Formula & Symmetry & Case & observed & Functional & Result \\
\hline
HfZrSi2O8 & I-4m2 & Sb substituting for Si (site 2 of 2), 1 in 6 & - & GGA-PBEsol & computed largest gap near EF 1.993 eV; computed electronic gap between occupied and empty levels 0.523 eV \\
GeSiO4 & C2221 & N substituting for O (site 1 of 2), 1 in 16 & - & GGA-PBE & computed largest gap near EF 2.626 eV; computed electronic gap between occupied and empty levels 1.048 eV \\
SnGe2SeTe2 & P3m1 & Sb substituting for Ge (next to 6 Te), 1 in 8 & - & GGA-PBE & computed largest gap near EF 0.479 eV; computed electronic gap between occupied and empty levels 0.000 eV \\
TiO2-II & Pbcn & Nb substituting for Ti, 25% Nb & TiO2 (Pbcn): optical gap = 3.18 eV (nanostructure, roughly, taken as an indirect gap, at an unstated temperature, by EELS and diffuse reflectance, on a nanocrystalline powder) & HSE03 & computed largest gap near EF 2.996 eV; computed electronic gap between occupied and empty levels 0.000 eV; total magnetization of the cell 1 μ_B; largest local magnetic moment (spin contribution) 0.699 μ_B \\
CdZn2S3 & I-4m2 & - & - & HSE06 & computed largest gap near EF 2.758 eV; computed electronic gap between occupied and empty levels 2.758 eV \\
trigonal AlBP2 & P3m1 & neutral B_{Al} (site 1 of 3), supercell size: 48 atoms & - & HSE06@PBE & computed largest gap near EF 1.361 eV; computed electronic gap between occupied and empty levels 1.361 eV \\
WS2 & - & neutral V_{S} in a sheet, supercell size: 36 atoms & - & HSE06@PBE & computed largest gap near EF 1.873 eV; computed electronic gap between occupied and empty levels 1.873 eV \\
CuPt-ordered Ga2PAs & R3m & - & Ga2PAs (alloy, F-43m): band gap = 2.0 eV (300 K) & HSE06 & computed largest gap near EF 1.907 eV; computed electronic gap between occupied and empty levels 1.907 eV \\
tetragonal RbBr & P4/mmm & neutral Br_{i}, (001)-oriented, in-plane biaxial strain of +1%, supercell size 32 atoms & undoped RbBr (rocksalt, Fm-3m): band gap = 7.4 eV & HSE06@PBE & computed largest gap near EF 2.619 eV; computed electronic gap between occupied and empty levels 1.209 eV; total magnetization of the cell 1 μ_B; largest local magnetic moment (spin contribution) 0.295 μ_B \\
rhombohedral GaN & R-3m & neutral V_{N}, supercell size: 28 atoms & undoped GaN (wurtzite, P63mc): band gap = 3.39 eV (298 K) & GGA-PBEsol & computed largest gap near EF 0.642 eV; computed electronic gap between occupied and empty levels 0.000 eV \\
hexagonal Li3Bi & P6_3/mmc & - & Li3Bi (Fm-3m): band gap = 0.7 eV (thermal gap) & HSE06@PBE & computed largest gap near EF 0.844 eV; computed electronic gap between occupied and empty levels 0.844 eV \\
trigonal SiGe & P3m1 & biaxially strained by +1.5% in the (0001) plane ({111} in cubic notation) & Si0.5Ge0.5 (alloy, amorphous): optical gap = 1.43 eV (film, hydrogenated a-Si,Ge:H, about 50 at.% Ge, magnetron sputtered, Tauc plot) & SCAN & computed largest gap near EF 0.729 eV; computed electronic gap between occupied and empty levels 0.729 eV \\
monoclinic GaAl5P6 & Pm & neutral P_{i}, supercell size: 24 atoms & - & PBE+D3(BJ) & computed largest gap near EF 0.310 eV; computed electronic gap between occupied and empty levels 0.000 eV \\
monoclinic SnSiS2Se2 & C2 & neutral V_{S}, 30-atom simulation cell, +3% equibiaxial strain parallel to (001), a {110} plane of the underlying tetragonal lattice & - & GGA-PBEsol & computed largest gap near EF 1.508 eV; computed electronic gap between occupied and empty levels 1.508 eV \\
HgZn4S5 & R3m & Cl substituting for S (site 3 of 5), 6.67% Cl & - & LDA & computed largest gap near EF 0.548 eV; computed electronic gap between occupied and empty levels 0.000 eV \\
trigonal MoWS3Se & P3m1 & - & - & PBE+D3(BJ) & computed largest gap near EF 0.614 eV; computed electronic gap between occupied and empty levels 0.614 eV \\